Computed values

| compound | space group | system | theory | remark | net spin moment [μB per atom] | observed |
|---|---|---|---|---|---|---|
| orthorhombic GaFe3 | #63 | - | r²SCAN | - | 1.80 | - |
| trigonal Mo2FeKO8 | #164 | (10-10) surface, 14.8-Å-thick slab | HSE12 | - | 0.42 | - |
| ScCo | Pm-3m | - | HSE03 | - | 0.00 | - |
| tetragonal NiNa2KO2 | #139 | - | r2SCAN-L | - | 0.17 | - |
| MnAu2Sn6 | Immm | (110) surface, 11.1 Å film | HSE06 | - | 0.43 | - |
| CrSeBr | P3m1 | sheet, 1 layer | r2SCAN+rVV10 | - | 1.00 | - |
| tetragonal Fe2YBSi | #107 | (100) surface, 5.6-Å-thick slab | HSE06 | - | 0.89 | - |
| tetragonal NbEuNaKO5 | #129 | - | GAM | - | 0.67 | - |
| monoclinic TaTiO4 | #13 | - | r²SCAN | - | 0.17 | - |
| tetragonal Ga4Mn2Sc | #139 | (101) surface, 11.9-Å-thick slab | PBEsol | - | 0.59 | - |
| monoclinic Pt4Co3Fe2 | #12 | (001) surface, 15.0-Å-thick slab | EV93 | - | 1.47 | - |
| rhombohedral SnFeLa2O6 | #148 | (11-20) surface, 5.8-Å-thick slab | r²SCAN | not the ground state | 0.40 | - |
| Cr3Co | Cmcm | (001) surface, 8.0 Å film | PBEsol | doubtful | 0.47 | - |
| monoclinic V3Se4 | #12 | (010) surface, 8.3-Å-thick slab | HSE06 | not the ground state | 0.84 | - |
| trigonal Ni3Pd4Co | #156 | - | HISS | - | 0.77 | - |
| Cd2Pr | - | (10-10)-oriented film, around 9 Å in thickness | HSE06 | - | 1.06 | - |
| tetragonal Co3Mn | #139 | - | PBEsol | doubtful | 0.01 | Co0.75Mn0.25 (alloy, Fm-3m): saturation moment per atom 0.5 μB (magnetisation) |
| FeCo | - | (110)-oriented film, about 8 Å thick, with manganese in place of the outermost iron | PBEsol | - | 2.29 | - |
| TaMn2S6 | C2/m | sheet, 1 layer | PBEsol+SOC | doubtful: the k-mesh, or the interpolation on it, may be too coarse | 0.58 | - |
| orthorhombic Rh3MnSc2 | #65 | (100) surface, 6.5-Å-thick slab | HSE06 | - | 0.80 | - |
| trigonal Ni2Fe7 | #164 | (0001) surface, 7.3-Å-thick slab | r²SCAN | - | 2.48 | - |
| NpB12 | Fm-3m | (001) surface, 3.7 Å film | r²SCAN | - | 0.22 | - |
| rhombohedral NiAgK2Br6 | #148 | (10-10) surface, 6.3-Å-thick slab | HSE06 | - | 0.23 | - |
| triclinic Ni7Co4Fe | #2 | - | PBEsol | - | 1.14 | - |